Computed values

Cd2SSe (Pm), Cu substituting for Cd (site 1 of 6), 1 in 12 by r2SCAN+D3(BJ)-ATM (remark: doubtful: the moment doesn't fit the electron count, so bands are partly filled on this k-mesh) => total spin moment ms of the cell 0.827 μB, highest spin magnetic moment among all atomic sites 0.292 μB
YRuIrSi2 (I-4m2), neutral Ru vacancy, 25-atom cell by r2SCAN+D3(BJ) => density of states within about 0.4 eV of the Fermi energy 0.373 states/eV per atom
germanium dioxide (#15) by SevenNet-l3i5+D3(BJ) (machine-learned potential) => volume 13.3 Å³/atom [measured: GeO2 (P42/mnm): volume = 9.26 Å³/atom (diffraction)]
intermetallic Ba₄Ca₅ (#139), strontium replacing barium (SrBa), 1 in 12 by r2SCAN => density of states within about 0.4 eV of the Fermi energy 1.429 states/eV per atom
PrB4 (P4/mbm) by rMS-RPBEl => computed bandgap 0.00 eV
BaIr2In5 (Immm), (100) surface, 10.9 Å film by LDA => density of states within about 0.2 eV of the Fermi energy 0.542 states/eV per atom
Ag₂CdGeSe₂Te₂ (110) surface (#42), 9.2 Å film by r2SCAN => surface formation energy 0.39 J m-2
SnSi4 (I-4m2) by PBE0 => computed widest band gap in the vicinity of the Fermi level 1.133 eV, computed gap between the highest occupied and lowest unoccupied levels 1.133 eV